First-principles data

## Ta2Nb3Mo2 intermetallic in R-3m, #166
DFT (r2SCAN) results
computed Eg: 0.00 eV

## Ga3Na3Te2O12 garnet
DD-r2SCANH with spin-orbit coupling results
computed Eg: 5.58 eV

## Gd2AsO5 in P4/n
hybrid DFT (HSE06) results
computed Eg: 4.17 eV

## SrSiO3 in P-1
hybrid DFT (HSE06) results
computed Eg: 6.17 eV

## scheelite-type ScVO4 in I41/a
GW (G0W0 from r2SCAN) results
computed Eg: 4.11 eV
observed: ScVO4 (I41/amd): optical gap 3.49 eV (77 K, lowest band of the luminescence excitation spectrum)

## lead tin oxide Pb23SnO24 in Amm2, #38
HSE06+D3 results
computed Eg: 1.56 eV

## nickel zinc silicide Ni3ZnSi2 in P1, #1
DFT (r2SCAN) results
computed Eg: 0.00 eV

## Ba7YbCu16O16 in I-42m
r2SCANh results
computed Eg: 0.30 eV

## PbMg15Nb32O96 in C2
hybrid DFT (HSE06) results
computed Eg: 3.54 eV

## CoAs2O6 in P-31m, #162
r2SCANh results
computed Eg: 3.49 eV

## K16Bi7GaCl40 in Cm
HSEsol results
computed Eg: 4.35 eV

## 6H-Ta2SrBa3O9
hybrid DFT (HSE06) results
computed Eg: 5.72 eV

## zirconium tantalum zinc carbide Zr7Ta8ZnC16 in P-1, #2
DFT (r2SCAN) results
computed Eg: 0.00 eV

## scandium nickel germanide Sc3NiGe2 in Pnma, #62
DFT (r2SCAN) results
computed Eg: 0.00 eV

## wurtz-kesterite SnZnLi2S4
hybrid DFT (HSE06) results
computed Eg: 3.36 eV
observed: band gap 2.87 eV (powder, diffuse reflectance)

## hafnium vanadium oxide HfV3O9 in P2_1/c, #14
r2SCANh results
computed Eg: 2.58 eV

## scandium titanium oxide Sc2Ti2O7 in C2/m, #12
DD-r2SCANH results
computed Eg: 6.38 eV

## yttrium scandium vanadium oxide YScV2O8 in I-4m2, #119
hybrid DFT (HSE06) results
computed Eg: 4.31 eV

## Ag3TaS4 in P-43m
hybrid DFT (HSE06) results
computed Eg: 2.75 eV

## zirconium gold antimonide Zr5AuSb3 in P6_3/mcm, #193, NM calculation
DFT (r2SCAN) results
computed Eg: 0.00 eV

## GeO in P212121
hybrid DFT (HSE06) results
computed Eg: 1.64 eV

## KGdS2 in R-3m
DFT (r2SCAN) results
computed Eg: 2.75 eV
observed: KGdS2 (R-3m): band gap 3.76 eV (doped, band edge in photoluminescence excitation)

## nickel vanadium oxide Ni2V4O9 in P-3c1, #165
hybrid DFT (HSE06) results
computed Eg: 2.26 eV

## Zr2Zn2Al intermetallic in Fdd2, #43
DFT (r2SCAN) results
computed Eg: 0.00 eV